Formula, Space group, System, Functional, Remark, Bulk modulus [GPa], experiment
C₂TaV, "P4/mmm, #123", -, r²SCAN, -, 324, -
boron monophosphide, "P6₃/mmc, #194", -, optB88-vdW, -, 71, BP (F-43m): bulk modulus = 169 GPa
FeRu, "P4/nmm, #129", -, MACE-MPA-0 (machine-learned potential), -, 215, -
germanium, -, -, DFT-LDA, -, 73, "bulk modulus = 75 GPa (diamond, single crystal, adiabatic)"
Pb₅S₄Se₂Sn, "C2/m, #12", -, PET-OMAD-S (machine-learned potential), -, 52, -
zirconium(III) nitride, "Fm-3m, #225", on the lattice of NbN, GGA-PBE, -, 404, unstrained ZrN (Fm-3m): bulk modulus = 248 GPa
NiPt₂Si₄Ti, "Pm, #6", -, MACE-MPA-0 (machine-learned potential), -, 152, -
coloradoite (mercury(II) telluride), -, -, GGA-PBE, -, 34, bulk modulus = 43 GPa (zincblende)
nickel, -, -, DFT-LDA, -, 252, bulk modulus = 177 GPa (fcc)
YPbPTe, P4/mmm, -, vdW-DF-cx, -, 64, -
HfPtSe₂Te₂, "P2/m, #10", -, PBE+D3(BJ), -, 29, -
ordered Ta₀.₅Nb₀.₅WSi₄, "Cmmm, #65", Cmmm order with 50% unlike pairs, PET-OMAD-S (machine-learned potential), -, 190, -
NaCl-type potassium fluoride, -, -, PET-OMAD-S (machine-learned potential), -, 31, bulk modulus = 30.5 GPa
gallium monoarsenide, "Fm-3m, #225", on the lattice of InAs, GGA-PBEsol, -, 29, "unstrained GaAs (phase not stated): bulk modulus = 76.7 GPa (78 K, adiabatic)"
AlBi₂O₆Sc, "P4/mmm, #123", -, MACE-MPA-0 (machine-learned potential), -, 161, -
LiMgSn, "F-43m, #216", -, GGA-PBE, -, 34, -
Ag₅CuSn₂, "Pmm2, #25", -, PET-OMat-S (machine-learned potential), -, 74, -
Mg3Cd4HgS8, Pm, -, MACE-MPA-0 (machine-learned potential), -, 51, -
zirconium silicon sulfide, "P4/nmm, #129", -, MACE-MPA-0+D3(BJ) (machine-learned potential), -, 161, "bulk modulus = 141 GPa (tetragonal PbFCl-type, high-pressure synchrotron XRD)"
FeLa₂O₆Ti, "P4/mmm, #123", -, SevenNet-l3i5 (machine-learned potential), -, 142, -
Li₂PbTl, "Fm-3m, #225", on the lattice of Li2CdPb, PET-OMat-S (machine-learned potential), -, 39, -
BrCuFLi, "R3m, #160", -, PET-MAD-S 1.6 (machine-learned potential), -, 34, -
Al₂GaO₆Sc, "R3, #146", -, MACE-MPA-0 (machine-learned potential), -, 200, -
Al₃NiTi₂, "Pmm2, #25", -, EAM (force field), -, 85, -
Ga2TeSe, P-3m1, -, MACE-MPA-0+D3(BJ) (machine-learned potential), -, 32, -
ordered AlAs₀.₅Sb₀.₅, "P-4m2, #115", -, PBEsol+D3(BJ)+SOC, -, 66, -
Mn2Ni3Zn, P4/mmm, -, MACE-MPA-0 (machine-learned potential), -, 150, -
YAg, Cmcm, -, PET-MAD-S 1.6 (machine-learned potential), -, 63, "YAg (Pm-3m): bulk modulus = 70.1 GPa (single crystal, from measured single-crystal elastic constants)"
ordered Zr₀.₅Ti₀.₅TaSi₂, "Pmm2, #25", -, PET-OMAD-S (machine-learned potential), doubtful: it relaxed to a cell whose proportions differ from the given one's by over 8%, 147, -
Mg3O2Se, P-3m1, on the lattice of Mg3O2S, SevenNet-0 (machine-learned potential), -, 147, -
Ru4GeSi3, R3, -, PET-OMat-S (machine-learned potential), -, 187, -
ThPt2Ge2, P4/nmm, -, GGA-PBEsol, -, 165, -